Simulation summary

With DFT-PBEsol, we obtain for InGa2Al3N6 (P3m1) (-2% uniaxial strain along [0001]) a hole conductivity effective mass (directional harmonic mean) of 0.792 m_0, a strain energy of 4.578 meV atom⁻¹ and a uniaxial stress σ (positive in tension) of -6.123 GPa.
Calculations on LuMnNi<sub>4</sub>In<sub>2</sub> (R-3m) (+1.6% biaxial strain in the (0001) plane, other dimensions held) with DFT-PBE yield a magnetization M of 0.54 Bohr magnetons per atom.
Calculations on CaAgAs (P63/mmc) (on the lattice of CaAuAs) with DFT-PBE yield a lowest zone-center optical phonon frequency (negative if imaginary) of -32.43 cm-1.
Calculations on ordered HgS<sub>0.5</sub>Te<sub>0.5</sub> (R3m) (+1.5% uniaxial strain along [11-20]) with SevenNet-0 (machine-learned potential) yield a volume of 32.1 Å³/atom.
Calculations on lanthanum niobate (Cmmm) (at 1.5 GPa) with PET-MAD-S 1.6 (machine-learned potential) yield a volume of 14.6 Å³/atom. When LaNbO4 (C2/c) at ambient pressure is measured, the volume is 13.85 Å³/atom (diffraction).
With DFT-PBEsol, we obtain for ordered Sn<sub>0.25</sub>Si<sub>0.75</sub>O<sub>2</sub> (Immm) a transverse sound velocity v<sub>t</sub> of the polycrystalline aggregate of 5.403 km/s and an elastic Debye temperature θ<sub>D</sub> of 861.0 K.
Calculations on potassium telluride (Fm-3m) (+6.75% shear strain between [001] and [110]) with DFT (LDA) yield an electron effective mass of 0.28 m_0.
Calculations on Cd<sub>2</sub>ZnS<sub>3</sub> (I-4m2) (+1% uniaxial strain along [100]) with Stillinger-Weber (force field) yield a strain energy of 0.774 meV atom⁻¹ and a uniaxial stress σ (positive in tension) of 1.074 GPa.